First-principles data

Formula  Symmetry  Functional  Polycrystalline transverse sound velocity [km/s]  Debye temperature from elastic constants [K]  experiment
TaNbCN  No. 5  SevenNet-l3i5 (machine-learned potential)  3.568  528.2  -
ScAl3O6  R-3  rigid-ion Morse (force field)  5.281  837.8  -
ThIr  Cmcm  PBEsol  1.251  149.3  Debye temperature = 176.6 K (orthorhombic, calorimetric, relaxation calorimetry)
ZrSi₅N₈  No. 6  GFN1-xTB (tight binding)  3.930  574.1  -
ThPt  Cmcm  r2SCAN  1.369  158.6  -
ordered AlAs₀.₅Sb₀.₅  No. 156  PBEsol+D3  2.857  320.0  -
ordered Si₀.₅Ge₀.₅  No. 25  GFN1-xTB (tight binding)  3.317  386.4  -
ZnSnPAs  I212121  PBEsol  2.670  308.4  -
hcp Ni  P63/mmc  PBEsol  3.107  474.8  Ni (Fm-3m): transverse speed of sound = 3078 m/s (polycrystal, hard); Ni (phase not stated): Debye temperature = 450 K (low temperature limit)
HfGeSi₂O₈  No. 1  MACE-MPA-0 (machine-learned potential)  4.174  638.3  -
InGaPAs  No. 24  r2SCAN  2.844  325.8  -
ordered In₀.₇₅Al₀.₂₅N  No. 6  r2SCAN+SOC  3.309  455.3  -